We ran optPBE-vdW on a (010)-oriented Bi1 Fr1 Pb1 surface (space group No. 44) (film thickness 14.3 Å) and found that its electron affinity is 3.11 eV.
We ran r²SCAN on Se substituting for As (4-fold site) in Ba3PAs (space group Cmmm) (1 in 6) (remark: doubtful: the cells may differ in a second way, such as a distortion that only some of them made, so their differences needn't come from the stated change) and found that its mean dopant–neighbour distance over the 4 closest atoms is 3.294 angstrom.
We ran HISS on Al1 C2 Ta2 Zr3 (space group No. 156) and found that its density of states within about 0.4 eV of the Fermi energy is 0.467 states/eV per atom.
When an ultrathin sheet of Pt1 S6 Sn2 (space group No. 12) (1 monolayer) is calculated with HSE06+D3, the computed min. direct gap is 2.915 eV.
We ran r²SCAN on a (100)-oriented Al1 As2 Ga1 surface (space group No. 44) (film thickness 5.6 Å) and found that its E_vac − E_F is 5.14 eV.
We ran PBEsol on CaNbSn (space group I4/mmm) and found that its c33 is 105.7 GPa, its c44 is 44.02 GPa and its isotropic Poisson ratio (VRH) is 0.344.
We ran PET-OMAD-S (machine-learned potential) on Mo3 V4 (space group No. 166) (remark: without LO-TO splitting) and found that its highest-frequency Γ mode without LO–TO splitting is 282 cm-1.
We ran r²SCAN on the (110) surface of Pt3Ag5 (space group P4/mmm) (5.9 Å film) and found that its avg. NN distance r_NN is 2.776 angstrom, its distance between the top and bottom atomic planes of the slab is 4.134 angstrom and its shortest interatomic contact is 2.645 angstrom.
We ran HSE06 on a Co-for-Cu substitution (Co_Cu) (site 1 of 2) in tetragonal Cu₃AsS₄ (substituted fraction x = 1/15) and found that its density of states within about 0.4 eV of the Fermi energy is 0.122 states/eV per atom.
We ran r²SCAN on a Sn-for-P substitution (Sn_P) (site 2 of 6) in As2 Mo3 P6 W1 (space group No. 8) (substituted fraction x = 1/18) and found that its substitution energy E_sub is 2.35 eV.
We ran r²SCAN on a (110)-oriented Co2 Ga3 Mn1 surface (space group No. 123) (film thickness 3.9 Å) and found that its net spin moment is 1.17 μ_B/atom.
When a (0001)-oriented Fe surface (space group No. 166) (film thickness 13.5 Å) is calculated with HSE06, the computed energy gap is 0.00 eV. When bulk Fe (Im-3m) is measured, the band gap is 0 eV (a metal, no gap).